Calculated properties

TiSbSe4 in C2/m, monoclinic, freestanding sheet, layer count 1 / HSE06+D3(BJ) / calculated band gap 0.00 eV
NbTa3P8 in P1, triclinic / HSE06 hybrid DFT / calculated band gap 0.00 eV
TeSeO4 in C222_1, orthorhombic / DFT-LDA / calculated band gap 2.72 eV
MnS6F2 in C2/m / r2SCAN+D3(BJ) (remark: not the ground state) / calculated band gap 1.59 eV
Mo4W2Nb(1 0 0) surface in Fmmm, orthorhombic, t_film = 7.9 Å / r2SCAN+SOC / calculated band gap 0.00 eV
RhNi4Al5 in P4/mmm / HSE06 hybrid DFT / calculated band gap 0.00 eV
W3Ta2(0001) surface in R-3m, rhombohedral, t_film = 13.9 Å / GGA-PBEsol / calculated band gap 0.00 eV
Ga6YCa2, film, in (10-10) orientation,, ~13 Å slab cut parallel to {11-20} of the hexagonal parent structure, with Cd occupying the outermost Ca sites / HSE12s+SOC / calculated band gap 0.00 eV
Al2PAs(11-20) surface in P-6m2, hexagonal, t_film = 7.3 Å / DFT-LDA / calculated band gap 0.00 eV
Al4PAs3(11-20) surface in P3m1, trigonal, t_film = 6.0 Å / HISS / calculated band gap 2.03 eV
CoGa3Zr8 in P422, tetragonal / TM / calculated band gap 0.00 eV
NbSe2IBr in P-1, triclinic, freestanding sheet, 2 layers thick / DFT-LDA / calculated band gap 0.96 eV
CuCoRu, film, in (10-10) orientation,, with a thickness of about 9 Å / HSE06 hybrid DFT / calculated band gap 0.00 eV
PbS in P2_1/m, monoclinic / HSE06 hybrid DFT / calculated band gap 0.98 eV; vs experimental value: PbS (Fm-3m): band gap 0.41 eV (bulk)
Au5Cu in P-62m / GGA-PBEsol / calculated band gap 0.00 eV
Al3YO6 in C2/c, monoclinic / WC / calculated band gap 4.44 eV
In5P2As3 in C2, monoclinic / r2SCAN+SOC / calculated band gap 0.38 eV; vs experimental value: In5P2As3 (alloy, F-43m): band gap 0.79 eV (film, 77 K, photoluminescence)
TiSr2O3F2(1 0 0) surface in P4/nmm, tetragonal, t_film = 5.6 Å / HSE06 hybrid DFT / calculated band gap 4.50 eV; vs experimental value: bulk TiSr2O3F2 (P4/nmm): band gap 3.36 eV (powder, 295 K, diffuse reflectance)
Cd5SSe3Te(11-20) surface in R3m, rhombohedral, t_film = 8.6 Å / GGA-PBEsol / calculated band gap 1.36 eV
Al2NiPt, film, in (110) orientation,, with a thickness of about 8 Å / HSEsol / calculated band gap 0.00 eV
Sn2CaS5 in Pmmn, orthorhombic, freestanding sheet, 2 layers thick / HSE06+D3(BJ) / calculated band gap 2.32 eV
MgScZr2 in P4mm / MVS / calculated band gap 0.00 eV
ScHfZnIn in P4mm, (110) surface, 8.9 Å film / vdW-DF3-opt1 / calculated band gap 0.00 eV
SnGaZr4C2(11-20) surface in P-6m2, hexagonal, t_film = 8.3 Å / GGA-PBEsol / calculated band gap 0.00 eV
Zr3Rh2PdAlIn2 in Amm2 / GGA-PBEsol / calculated band gap 0.00 eV
W5V4(0 1 0) surface in C2/m, monoclinic, t_film = 6.5 Å / GGA-PBEsol / calculated band gap 0.00 eV
ZrHfSr2O6 in P4/m, tetragonal / HSE06 hybrid DFT / calculated band gap 4.84 eV
In3Te(1 1 0) surface in P4/mmm, tetragonal, t_film = 5.6 Å / GGA-PBEsol / calculated band gap 0.00 eV
Fe9Ge(0 1 0) surface in C2/m, monoclinic, t_film = 7.9 Å / HSE12s / calculated band gap 0.00 eV
Hf3S4Se2 in P31m, trigonal / HSEsol / calculated band gap 1.53 eV
InAgSe2(1 0 0) surface in Pna2_1, orthorhombic, t_film = 3.7 Å / r2SCAN+rVV10 / calculated band gap 2.18 eV; vs experimental value: bulk InAgSe2 (chalcopyrite, I-42d): band gap 1.24 eV
Sc4O(1 1 0) surface in Cmce, orthorhombic, t_film = 8.4 Å / HSE06 hybrid DFT / calculated band gap 0.00 eV